rMS-RPBEl run on Sc6LuGaO (space group F-43m) finished: formation energy = -0.67 eV per atom
PET-OMat-S (machine-learned potential) run on CoRuZrSi2 (space group F222) finished: formation energy = -0.77 eV per atom
HSE run on Pt3Sn (space group Fm-3m) (remark: doubtful: it includes the strain energy of another functional's geometry) finished: formation energy = -0.40 eV per atom [observed: Pt3Sn (Pm-3m): formation enthalpy = -200 kJ/mol (give or take 0.022, at 298 K, by direct calorimetry)]
r²SCAN+D3(BJ) run on Ti2ZrS2Se4 (space group P3m1) finished: formation energy = -1.32 eV per atom
MACE-MPA-0 (machine-learned potential) run on Ir2Ni (space group Cmcm) finished: formation energy = 0.03 eV per atom
PET-OMat-S (machine-learned potential) run on HfZrWSe6 (space group P312) (remark: doubtful: it includes the strain energy of another functional's geometry) finished: formation energy = -0.93 eV per atom
SevenNet-0 (machine-learned potential) run on TaW6Cu (space group P4/mmm) finished: formation energy = 0.05 eV per atom
vdW-DF-cx run on Na4ZnSb2 (space group R-3m) (remark: doubtful: it includes the strain energy of another functional's geometry) finished: formation energy = -0.31 eV per atom
HSE run on ordered ZnGeP0.5As1.5 (space group Amm2) (remark: doubtful: it includes the strain energy of another functional's geometry) finished: formation energy = -0.17 eV per atom
GGA-PBEsol run on Ti3TaCo4Ge4 (space group Pmm2) finished: formation energy = -0.39 eV per atom
GGA-PBEsol run on Cr5PtPdNi3 (space group Amm2) (remark: doubtful) finished: formation energy = 0.00 eV per atom
GGA-PBEsol run on Cr6AlP (space group Pm-3) finished: formation energy = -0.28 eV per atom
vdW-DF-cx run on ordered CdS0.75Te0.25 (space group C2/c) (remark: doubtful: it includes the strain energy of another functional's geometry) finished: formation energy = -0.57 eV per atom
GGA-PBEsol run on LaY2Co2B2N3 (space group I4/mmm) finished: formation energy = -1.22 eV per atom
LAK run on ordered Li0.5Na0.5TaSe3 (space group Amm2) (remark: doubtful: it includes the strain energy of another functional's geometry) finished: formation energy = -0.84 eV per atom
optPBE-vdW run on Sc3Tl (space group Pm-3m) finished: formation energy = -0.17 eV per atom
MS2 run on SnPd2Cu (space group P4/mmm) (remark: doubtful: it includes the strain energy of another functional's geometry) finished: formation energy = -0.43 eV per atom
OFR2 run on Ti2RuC (space group P63/mmc) finished: formation energy = -0.67 eV per atom
GGA-PBEsol run on ZrNb3Ru (space group R3m) finished: formation energy = -0.13 eV per atom
DFT-LDA run on ordered Cd0.25Mg0.5Zn0.25S (space group P3m1), P3m1 ordering, 30% unlike pairs (remark: doubtful: it includes the strain energy of another functional's geometry) finished: formation energy = -1.12 eV per atom
vdW-DF2 run on TiTcPtAl (space group F-43m) finished: formation energy = -0.84 eV per atom
PET-MAD-S 1.6 (machine-learned potential) run on BaSrAl4S8 (space group C222) finished: formation energy = -1.74 eV per atom
GGA-PBEsol run on LuTaN2O (space group P21/c) finished: formation energy = -2.03 eV per atom
r²SCAN+SOC run on YAu2Al2 (space group I4/mmm) finished: formation energy = -0.82 eV per atom